{"formula": "ZnV₂O₆ (zinc metavanadate)", "sg": "Amm2", "xc": "DFT-r2SCAN", "V/N [Å³ per atom]": 14.8, "experiment": "ZnV2O6 (C2): volume = 11.07 Å³/atom (diffraction)"}
{"formula": "intermetallic Au₇Ag₃", "sg": "P1̄", "case": "neutral gold vacancy (VAu) (site 2 of 4), 30-atom cell", "xc": "r²SCAN+D4", "remark": "doubtful", "N(E) within ~0.4 eV of E_F [states/eV per atom]": 0.248}
{"formula": "Cd₄HgS₂Se₃", "sg": "Cm", "xc": "CAM-B3LYP", "calculated band gap [eV]": 4.00}
{"formula": "Ag₂TeI₄", "sg": "I4/m", "case": "(100) slab, 8.0 Å film", "xc": "DFT-r2SCAN", "valence band maximum below the vacuum level [eV]": 6.21}
{"formula": "NbRhNi", "sg": "Amm2", "case": "(010) surface, 3.6 Å film", "xc": "DFT-r2SCAN", "N(E) within ~0.2 eV of E_F [states/eV per atom]": 0.797}
{"formula": "intermetallic HfAu₄Ga", "case": "(100)-oriented slab, about 7 Å thick ({110} on the underlying tetragonal axes), with Ni for the outermost Au", "xc": "DFT-PBEsol", "remark": "doubtful", "N(E) within ~0.2 eV of E_F [states/eV per atom]": 0.705}
{"formula": "Ge₂PtSe₂Te₂", "case": "germanium-site gallium (GaGe) in a sheet, 1 in 10", "xc": "N12-SX", "remark": "doubtful", "valence band maximum below the vacuum level [eV]": 5.81}
{"formula": "sodium lead iridium hydride (NaPbIrH₆)", "sg": "F4̄3m", "case": "iridium-site nickel (NiIr), 1 in 4", "xc": "DFT-r2SCAN", "a-axis lattice constant [Å]": 7.395, "average bond length at the dopant site (6 nearest neighbors) [Å]": 1.557, "volumetric strain based on volume per atom [%]": -1.446}